DFT results

When HfW3C2N2 in C2/m is calculated with PET-OMat-S (machine-learned potential) (remark: without LO-TO splitting), the highest zone-center phonon frequency is 698 cm-1.

We ran r2SCAN on La2Ni2O5 in Pbam (remark: doubtful: two programs disagree under PBEsol) and found that its density of states within about 0.4 eV of the Fermi level is 0.259 states/eV per atom.

We ran r2SCAN on ZrNbW$_{4}$Cr$_{2}$N$_{4}$ in No. 107 (+2.4% uniaxial strain along [001]) (remark: doubtful) and found that its energy relative to the unstrained cell is 8.283 meV/atom.

When TaRh$_{2}$ in No. 141 is calculated with PET-OMat-S (machine-learned potential), the formation energy is -0.59 eV/atom.

When GeSi$_{7}$ in No. 166 (+1.6% biaxial strain in the (0001) plane) is calculated with r2SCAN, the strain normal to the (0001) plane is -0.640 %.

When C$_{9}$H$_{5}$N in No. 2 (+1.5% biaxial strain in the (010) plane) is calculated with r2SCAN+D3(BJ), the longest distance from H to its first shell of neighbours is 1.085 Å and the strain normal to the (010) plane is -0.450 %.

We ran r2SCAN on Cd2HgZnSe4 in Ima2 and found that its mean electron effective mass is 0.06 m_e.

We ran HSE06 on BaSr$_{4}$Sc in No. 38 and found that its formation energy is 0.25 eV/atom.

When unstrained Na4TeO5 (P-1) is measured, the volume is 11.88 Å³/atom (diffraction). We ran PBEsol on Na$_{4}$TeO$_{5}$ in No. 79 (-0.5% biaxial strain in the (110) plane) and found that its volume is 12.8 Å³/atom.

When BaTeCl in C2/m is calculated with SevenNet-l3i5 (machine-learned potential) (remark: doubtful: it relaxed to a cell whose proportions differ from the given one's by over 8%), the bulk modulus is 18 GPa.

We ran HSE06 on AgZnTe$_{2}$ in No. 38 (remark: doubtful: it includes the strain energy of another functional's geometry) and found that its energy relative to the I-42d order is -12.15 meV/atom.

When RbLiGeF$_{6}$ in No. 149 is calculated with PET-MAD-S 1.6 (machine-learned potential), the volume is 15.4 Å³/atom.

In the lab, unstrained NbB2 (AlB2 type, P6/mmm) shows a band gap of 0 eV (a metal, no gap). When AlB2-type niobium diboride in No. 191 (+3.6% biaxial strain in the (10-10) plane) is calculated with SG4, the calculated band gap is 0.00 eV.

When KInAs in No. 12 is calculated with TM, the volume is 30.2 Å³/atom.

We ran PET-OMAD-S (machine-learned potential) on Cu$_{2}$CdSiS$_{4}$ in No. 121 and found that its lowest optical phonon at the zone centre (negative if imaginary) is 61.02 cm⁻¹.

We ran r2SCAN on Ca$_{2}$MgTl$_{4}$Al$_{2}$ in No. 2 (P-1 order with 33% unlike pairs) (remark: doubtful: it includes the strain energy of another functional's geometry) and found that its energy relative to the C2/m order is 24.85 meV/atom.

When TiPt$_{7}$ in No. 187 is calculated with PET-OMat-S (machine-learned potential) (remark: without LO-TO splitting), the highest zone-center phonon frequency is 199 cm-1.

We ran r2SCAN on HgZnSSe in No. 160 (+3% biaxial strain in the (0001) plane) and found that its lowest optical phonon at the zone centre (negative if imaginary) is 32.87 cm⁻¹.

When Cs$_{3}$SO$_{4}$H in No. 215 (-1% uniaxial strain along [111]) is calculated with HSE06, the volume is 24.0 Å³/atom.

When NiAg$_{8}$In$_{5}$ in No. 38 (at 20 GPa) is calculated with r2SCAN, the lattice constant a is 4.449 Å, the lattice constant b is 2.940 Å, the lattice constant c is 34.21 Å, the density is 11.10 g/cm³, the mean distance to the nearest neighbour is 2.739 Å and the shortest distance from Ni to its first shell of neighbours is 2.706 Å.

We ran HSE06 on Ni$_{3}$GeS$_{4}$ in No. 25 and found that its density of states within about 0.4 eV of the Fermi level is 0.521 states/eV per atom.

We ran vdW-DF2 on Sr3Zn in P4/mmm (+2% biaxial strain in the (001) plane) and found that its density of states within about 0.2 eV of the Fermi level is 0.996 states/eV per atom, its mean Fermi velocity is 3.160 10⁵ m/s, its energy relative to the unstrained cell is 2.484 meV/atom and its mean in-plane stress, positive in tension is 0.450 GPa.

When Sr$_{2}$Li$_{2}$CoO$_{2}$Se$_{2}$ in No. 139 is calculated with HSE06, the net magnetic moment is 0.30 μB/atom.

We ran non-SCC DFTB+LJ (tight binding) on hexagonal boron nitride (+1.5% uniaxial strain along [1-100]) and found that its mean electron effective mass is 0.58 m_e.